First-principles data

| Compound | Space group | Theory | Remark | Result | observed |
|---|---|---|---|---|---|
| monoclinic Cu2 S1 Y6 | No. 14 | r²SCAN | - | worst-axis ρ0λ 51.7 ×10⁻¹⁶ Ω m²; current spin polarisation P -15 % | - |
| monoclinic Ag1 Al1 | No. 11 | r²SCAN | - | plasma frequency 5.75 eV; RMS Fermi velocity 9.86 ×10⁵ m/s; ρ0 × λ 15.6 ×10⁻¹⁶ Ω m²; lowest plasma frequency ωp 5.24 eV; largest intraband plasma frequency 6.15 eV; resistivity scaling figure of merit ρλ for the best axis 13.9 ×10⁻¹⁶ Ω m² | - |
| orthorhombic Cd3 K2 Te4 | No. 62 | r2SCAN+rVV10 | - | average Bader charge of K 0.81 e; average Bader charge of Cd 0.58 e; average Bader charge of Te -0.84 e | - |
| tetragonal Ca2 Na1 O1 Sb1 | No. 123 | r²SCAN | - | ΔHf -1.84 eV atom⁻¹ | - |
| hexagonal Al1 In1 S3 | No. 169 | r2SCAN shifted to the HSE06 gap | - | long-wavelength limit of the optical refractive index n∞ 2.26; high-frequency dielectric constant ε∞ 5.13; 589 nm refractive index 2.37; long-wavelength refractive-index anisotropy 0.012; birefringence at 589 nm 0.011; reciprocal dispersive power 16 | - |
| monoclinic Cl4 Os1 Sc4 | No. 15 | r2SCAN shifted to the HSE06 gap | - | computed energy difference ΔE (absorption onset minus band gap) 0.16 eV; direct-transition absorption onset at α = 10 × 10⁴ cm⁻¹ 2.06 eV; direct-transition absorption coefficient α(589 nm) 16 per μm; ideal solar cell efficiency for a 0.5 μm thick absorber with direct absorption only 27.3 % | - |
| NbAs | P63/mmc | r²SCAN | metallic, and in good metals electrons carry most of the heat | Pugh ratio (K/G) 1.93; speed of sound (longitudinal) 5.95 km/s; shear sound velocity 3.30 km/s; mean sound speed 3.67 km/s; θD 421 K; κph,min 1.0 W m-1 K-1 | NbAs (Weyl semimetal phase, I41md): Debye temperature = 450 K (single crystal, calorimetric, thermal relaxation calorimetry) |
| monoclinic Ag2 Al4 Sc3 | No. 12 | r²SCAN | - | average Bader charge of Sc 1.46 e; average Bader charge of Ag -1.87 e; average Bader charge of Al -0.16 e | - |